DFT results

* orthorhombic HgCuMgO3 in Pmm2, no. 25, at 12 GPa: r²SCAN a-axis lattice constant 3.011 angstrom, lattice parameter b 13.85 angstrom, length of lattice vector c 3.013 angstrom, density 8.894 g/cc, mean NN distance 2.077 angstrom, mean bond length between the Cu site and its 5 nearest neighbours 2.115 angstrom
* rhombohedral TiV2Co6Ni3 in R-3m, no. 166: GGA-PBE a-axis lattice constant 5.038 angstrom, length of lattice vector c 18.39 angstrom
* orthorhombic Ru5Co3Al8 in Pmmm, no. 47: GGA-PBEsol a-axis lattice constant 2.930 angstrom, lattice parameter b 5.853 angstrom, length of lattice vector c 11.69 angstrom, density 7.441 g/cc, mean NN distance 2.515 angstrom
* cubic ordered CdTe0.75Se0.25 in P-43m, no. 215, +1.5% biaxial strain in the (111) plane: LDA a-axis lattice constant 6.360 angstrom, density 5.887 g/cc, mean NN distance 2.702 angstrom, min. Se–1NN distance 2.652 angstrom, largest Se–ligand distance in the first coordination shell 2.660 angstrom, εzz (z normal to the (111) plane) -1.323 %
* orthorhombic In5P2As2Sb in Imm2, no. 44: GGA-PBE a-axis lattice constant 4.373 angstrom, lattice parameter b 21.92 angstrom, length of lattice vector c 6.164 angstrom, density 5.103 g/cc, mean NN distance 2.638 angstrom, min. P–1NN distance 2.585 angstrom
* trigonal Ga5AlAs6 in P3m1, no. 156: GGA-PBE a-axis lattice constant 4.065 angstrom, length of lattice vector c 19.89 angstrom, density 4.814 g/cc, mean NN distance 2.486 angstrom
* hexagonal MgSc2C2 in P-6m2, no. 187: GGA-PBE a-axis lattice constant 3.646 angstrom, length of lattice vector c 6.838 angstrom, density 2.917 g/cc, mean NN distance 2.200 angstrom, min. Sc–1NN distance 2.170 angstrom, largest Sc–ligand distance in the first coordination shell 2.497 angstrom
* orthorhombic Ca5Ga2As6 in Pbam, no. 55, +2.4% biaxial strain in the (100) plane: r²SCAN a-axis lattice constant 11.29 angstrom, lattice parameter b 13.49 angstrom, length of lattice vector c 4.253 angstrom, density 4.048 g/cc, mean NN distance 2.708 angstrom, min. Ga–1NN distance 2.477 angstrom [experiment: Ca5Ga2As6 (Pbam): a = 11.357, b = 13.224, c = 4.138 Å (diffraction, on the paper's own axes); unstrained Ca5Ga2As6 (orthorhombic, Pbam): density 4.11 g/cm³ (directly measured)]
* monoclinic ordered Hf0.25Ti0.75O2 in Cm, no. 8, -0.75% biaxial strain in the (001) plane: GGA-PBE a-axis lattice constant 12.55 angstrom, lattice parameter b 3.830 angstrom, length of lattice vector c 8.867 angstrom, density 4.869 g/cc, mean NN distance 1.860 angstrom, min. Ti–1NN distance 1.747 angstrom
* alpha′-Ag3In in Pm-3m: GGA-PBE a-axis lattice constant 4.236 angstrom, density 9.576 g/cc, mean NN distance 2.995 angstrom, min. Ag–1NN distance 2.995 angstrom, largest Ag–ligand distance in the first coordination shell 2.995 angstrom [experiment: a = 4.144 Å (diffraction)]
* tetragonal Ru2Co2Cu3Al7 in P4mm, no. 99, at 3 GPa: GGA-PBE a-axis lattice constant 2.950 angstrom, length of lattice vector c 20.45 angstrom, density 6.524 g/cc, mean NN distance 2.525 angstrom, min. Al–1NN distance 2.450 angstrom, largest Al–ligand distance in the first coordination shell 3.028 angstrom
* paraelectric lithium niobate, at 20 GPa: GGA-PBE a-axis lattice constant 5.051 angstrom, length of lattice vector c 13.26 angstrom, density 5.029 g/cc, mean NN distance 1.863 angstrom, min. Nb–1NN distance 1.953 angstrom, largest Nb–ligand distance in the first coordination shell 1.953 angstrom [experiment: LiNbO3 (R-3c) at ambient pressure: a = 5.138, c = 13.499 Å (diffraction); LiNbO3 (trigonal 3m, R3c) at ambient pressure: density 4.64 g/cm³ (single crystal)]
* AuAg9InSn in P4mm, +2% uniaxial strain along [001]: r²SCAN a-axis lattice constant 4.178 angstrom, length of lattice vector c 12.53 angstrom, density 10.64 g/cc, mean NN distance 2.931 angstrom, min. Sn–1NN distance 2.955 angstrom, largest Sn–ligand distance in the first coordination shell 3.003 angstrom
* rhombohedral Li4Co3Ge in R32, no. 155: GGA-PBE a-axis lattice constant 7.115 angstrom, length of lattice vector c 14.48 angstrom
* monoclinic InGaAl2O6 in Cm, no. 8: GGA-PBEsol a-axis lattice constant 12.34 angstrom, lattice parameter b 3.074 angstrom, length of lattice vector c 5.858 angstrom, density 5.129 g/cc, mean NN distance 1.851 angstrom, angle between the a and c axes of the conventional cell 103.0 °
* monoclinic TiPt3Si3Ge in Pm, no. 6, -2% uniaxial strain along [010]: GGA-PBEsol a-axis lattice constant 5.625 angstrom, lattice parameter b 3.497 angstrom, length of lattice vector c 6.217 angstrom, density 10.73 g/cc, mean NN distance 2.447 angstrom, min. Ti–1NN distance 2.515 angstrom
* hexagonal Fe3GeS4O in P-6m2, no. 187, +1.2% biaxial strain in the (0001) plane: GGA-PBE a-axis lattice constant 7.122 angstrom, length of lattice vector c 3.560 angstrom, density 4.081 g/cc, mean NN distance 2.233 angstrom, min. S–1NN distance 2.321 angstrom, largest S–ligand distance in the first coordination shell 2.501 angstrom
* monoclinic CsHSO4 (cesium hydrogen sulfate) in P21/c, no. 14, -0.8% uniaxial strain along [100]: GGA-PBEsol a-axis lattice constant 8.119 angstrom, lattice parameter b 5.814 angstrom, length of lattice vector c 11.04 angstrom, density 3.374 g/cc, mean NN distance 1.572 angstrom, min. H–1NN distance 1.076 angstrom [experiment: CsHSO4 (P21/c): a = 7.781, b = 8.147, c = 7.722 Å (single crystal, single-crystal X-ray diffraction, on the paper's own axes); unstrained CsHSO4 (P21/c): density 3.35 g/cm³]
* monoclinic SrMnCu9P4 in C2/m, no. 12: GGA-PBE a-axis lattice constant 23.36 angstrom, lattice parameter b 3.855 angstrom, length of lattice vector c 9.622 angstrom, angle between the a and c axes of the conventional cell 95.00 °
* 2H-tungsten diselenide, -0.75% biaxial strain in the (0001) plane: rev-vdW-DF2 a-axis lattice constant 3.278 angstrom, length of lattice vector c 13.14 angstrom, density 9.286 g/cc, mean NN distance 2.542 angstrom, min. W–1NN distance 2.542 angstrom, largest W–ligand distance in the first coordination shell 2.542 angstrom [experiment: unstrained WSe2 (2H hexagonal, P63/mmc): a = 3.282, c = 12.96 Å (quoted from earlier work); unstrained WSe2 (hexagonal, P63/mmc): density 9 g/cm³]
* tetragonal LaRhGe3 in I4mm, no. 107, +2.4% biaxial strain in the (110) plane: r²SCAN a-axis lattice constant 4.452 angstrom, length of lattice vector c 10.32 angstrom, density 7.470 g/cc, mean NN distance 2.596 angstrom, min. Ge–1NN distance 2.442 angstrom, largest Ge–ligand distance in the first coordination shell 2.782 angstrom [experiment: unstrained LaRhGe3 (body-centred tetragonal, non-centrosymmetric, I4mm): a = 4.419, c = 10.049 Å (300 K, powder XRD)]
* hexagonal CrNiAs in P-62m, no. 189: GGA-PBE a-axis lattice constant 6.216 angstrom, length of lattice vector c 3.623 angstrom, density 7.627 g/cc, mean NN distance 2.412 angstrom, min. Cr–1NN distance 2.514 angstrom, largest Cr–ligand distance in the first coordination shell 2.851 angstrom [experiment: a = 6.113, c = 3.659 Å (298 K, powder X-ray diffraction)]
* Bi2RuAlO6 in C2/m, at 3 GPa: r²SCAN a-axis lattice constant 5.683 angstrom, lattice parameter b 5.390 angstrom, length of lattice vector c 7.651 angstrom, density 9.108 g/cc, mean NN distance 1.969 angstrom, mean bond length between the Al site and its 6 nearest neighbours 1.915 angstrom
* hexagonal EuFe3Al2 in P6/mmm, no. 191: PBE+U a-axis lattice constant 9.060 angstrom, length of lattice vector c 4.144 angstrom